{"compound": "CaY12Zr2TcO24", "space_group": "R-3", "method": "HSE06", "computed E_gap [eV]": 2.00}
{"compound": "CsGaTe2", "space_group": "C2/c", "method": "HSE06", "computed E_gap [eV]": 2.22}
{"compound": "ZnMoN₂", "space_group": "P6₃mc", "method": "r2SCANh", "computed E_gap [eV]": 0.79}
{"compound": "Li₁₂AuZr₄Nb₃Te₈O₄₈", "space_group": "P1", "method": "r2SCANh", "computed E_gap [eV]": 2.34}
{"compound": "TiGeAs", "space_group": "P4/nmm", "method": "r²SCAN", "computed E_gap [eV]": 0.00}
{"compound": "LiSr3AlSb2Se2", "space_group": "P2/m", "method": "DD-r2SCANH with spin-orbit coupling", "computed E_gap [eV]": 1.15}
{"compound": "CuGa₁₅As₁₅I", "space_group": "Cm", "method": "r2SCANh", "computed E_gap [eV]": 1.16}
{"compound": "Ba₇BiCu₄Ir₄O₂₄", "space_group": "P1", "method": "r2SCAN+U", "computed E_gap [eV]": 0.00}
{"compound": "Ti3Sn8GeO16", "space_group": "C222", "method": "HSE06", "computed E_gap [eV]": 1.95}
{"compound": "Hg₂CdGa₂Sn₆I₁₄Br₂Cl₈", "space_group": "P1̄", "method": "HSE06+D3", "computed E_gap [eV]": 2.52}
{"compound": "Bi₃SbS₆", "space_group": "P2₁/m", "method": "G0W0 with spin-orbit coupling", "computed E_gap [eV]": 1.29}
{"compound": "Sr₃SnSe₃S", "space_group": "R3m", "method": "DD-RSH-CAM with spin-orbit coupling", "computed E_gap [eV]": 1.11}
{"compound": "WMo₂S₁₄", "space_group": "P312", "method": "HSE06+D3", "computed E_gap [eV]": 2.39}
{"compound": "KTaAs₂", "space_group": "I4̄m2", "system": "non-spin-polarized", "method": "r2SCAN+rVV10", "computed E_gap [eV]": 0.00}
{"compound": "Ga₁₀Si₂O₁₉", "space_group": "Cmc2₁", "method": "HSE06", "computed E_gap [eV]": 4.15}
{"compound": "MgIn₃₀TcSe₄₀S₈", "space_group": "P1", "method": "r2SCAN+rVV10", "computed E_gap [eV]": 0.52}
{"compound": "Bi₁₄PdBr₁₆", "space_group": "P1̄", "method": "HSE06", "computed E_gap [eV]": 1.55}
{"compound": "Cu2ZnGeTeS3", "space_group": "Cm", "method": "HSE06", "computed E_gap [eV]": 1.22}
{"compound": "Ta₆Nb₃Tl₃N₄", "space_group": "P6₃/mcm", "method": "PBEsol", "computed E_gap [eV]": 0.00}
{"compound": "CdSnO₃", "space_group": "R3c", "method": "HSE06", "computed E_gap [eV]": 2.47, "experiment": "CdSnO3 (Pnma): band gap 3.0 eV (powder)"}
{"compound": "L12 YPd₃", "method": "r²SCAN", "computed E_gap [eV]": 0.00, "experiment": "band gap 0 eV (a metal, no gap)"}
{"compound": "Y₇ScO₁₂", "space_group": "C2/c", "method": "HSE06", "computed E_gap [eV]": 5.57}
{"compound": "Ba₃Cu₂ScInO₅Te₂", "space_group": "C2/m", "method": "an optimally tuned hybrid with spin-orbit coupling", "computed E_gap [eV]": 1.91}
{"compound": "Si8BC6N", "space_group": "P21/m", "method": "HSE06", "computed E_gap [eV]": 0.64}
{"compound": "CoCu₇Al₆", "space_group": "R3̄m", "method": "r²SCAN", "computed E_gap [eV]": 0.00}
{"compound": "ZnSnF₆", "space_group": "Fm3̄m", "method": "HSE06", "computed E_gap [eV]": 6.04}
{"compound": "ZnBeTe2", "space_group": "Pmc21", "method": "DD-r2SCANH with spin-orbit coupling", "computed E_gap [eV]": 2.47}
{"compound": "NaU₂N₃", "space_group": "P6₃/mmc", "method": "r²SCAN", "remark": "without spin-orbit coupling", "computed E_gap [eV]": 0.07}
{"compound": "CsNb3O6", "space_group": "Cm", "method": "HSE06", "computed E_gap [eV]": 1.67}
{"compound": "ZrSeS", "space_group": "P3m1", "method": "r2SCAN+rVV10", "computed E_gap [eV]": 0.92, "experiment": "ZrSeS (alloy, P-3m1): band gap 1.32 eV (optical absorption)"}
{"compound": "Ca₁₇CuMo₆O₃₅F", "space_group": "P1", "method": "r²SCAN", "computed E_gap [eV]": 1.09}
{"compound": "VMoO₅", "space_group": "P4/n", "method": "HSE06", "computed E_gap [eV]": 3.06, "experiment": "band gap 1.6 eV (photoacoustic spectroscopy)"}